Simulation summary

Ho₈Al₄Ge₈H in P4, no spin by r2SCAN → cell volume per atom 19.6 Å³/atom
Ag₁₅Sn₇TcBSe₈S₁₆ in P1 by r2SCAN+rVV10 → cell volume per atom 24.2 Å³/atom
silver tetrachloropalladate(II) in Pbca by r2SCAN+rVV10 → cell volume per atom 22.4 Å³/atom [measured: Ag2PdCl4 (Cmce): volume = 23.43 Å³/atom (diffraction)]
Rb₁₂Na₅MoBi₆ in P-62m by r2SCAN+rVV10 → cell volume per atom 41.7 Å³/atom
Zn₂Sn₃Sb₂O₁₃ in P-1 by r2SCAN → cell volume per atom 11.7 Å³/atom
Rb₂CoTe₃O₁₂ in P-1 by r2SCAN+U → cell volume per atom 16.1 Å³/atom
KIn4 in I4/mmm by r2SCAN → cell volume per atom 30.0 Å³/atom
B31 rhodium monosilicide by r2SCAN → cell volume per atom 13.7 Å³/atom [measured: RhSi (P21/c): volume = 13.04 Å³/atom (diffraction)]
ScHf₂Ti₆N₁₁ in C2/m by r2SCAN → cell volume per atom 11.1 Å³/atom
MgBe2F6 in C2 by HSE06 → cell volume per atom 13.8 Å³/atom
Rb₂GdThO₃N in Pm by r2SCAN+rVV10 → cell volume per atom 18.7 Å³/atom
LiCuAl₂Se₄ in P222₁ by r2SCAN+rVV10 → cell volume per atom 22.0 Å³/atom
CsPt6Te2 in P4/mmm by r2SCAN+rVV10 → cell volume per atom 21.9 Å³/atom
SrTaSbO6 in P312 by HSE06 → cell volume per atom 14.6 Å³/atom
WCoSi in Pnma by r2SCAN → cell volume per atom 12.4 Å³/atom
Y₃C₄I₂ in C2 by rev-vdW-DF2 → cell volume per atom 20.8 Å³/atom
Ca₄Zn₂Sb₂Te₃ in P-3m1 by r2SCAN+rVV10 → cell volume per atom 28.8 Å³/atom
PbY8Ta3O21 in C2 by r2SCANh → cell volume per atom 13.4 Å³/atom
W4Al3B4 in Immm by r2SCAN → cell volume per atom 11.3 Å³/atom
FeRu2Al3 in Cmmm, no spin by r2SCAN → cell volume per atom 12.7 Å³/atom
LiSc₂Ti₂N₅ in P-1 by HSE06 → cell volume per atom 10.2 Å³/atom
Ta3Ru4In2 in I4/mmm by r2SCAN → cell volume per atom 17.2 Å³/atom
Ni₁₁Ru₁₁Al₂₀Te₂ in P-4m2 by r2SCAN → cell volume per atom 12.9 Å³/atom
strontium sulphate in Cmcm by HSEsol → cell volume per atom 14.2 Å³/atom [measured: SrSO4 (Pnma): volume = 12.79 Å³/atom (diffraction)]
Lu₅CdSc₅SiO₁₈ in Pc by r2SCAN0 → cell volume per atom 12.4 Å³/atom
NiVO4 in C2/c by r2SCAN+U → cell volume per atom 11.2 Å³/atom
CdZn₃O₄ in Pmn2₁ by r2SCAN+rVV10 → cell volume per atom 12.7 Å³/atom
Cs₈TaNbAs₂S₆ in R3 by HSE06+D3 → cell volume per atom 36.8 Å³/atom
Hf3Ga2Ge2SiTe in I-4m2 by r2SCAN+rVV10 → cell volume per atom 18.4 Å³/atom
HfTiSi4 in Amm2 by r2SCAN → cell volume per atom 15.2 Å³/atom
BaSnO3 in P63/mmc by r2SCAN → cell volume per atom 14.4 Å³/atom [measured: BaSnO3 (Pm-3m): volume = 13.87 Å³/atom (diffraction)]
Re₄CN in P-6m2 by r2SCAN → cell volume per atom 11.5 Å³/atom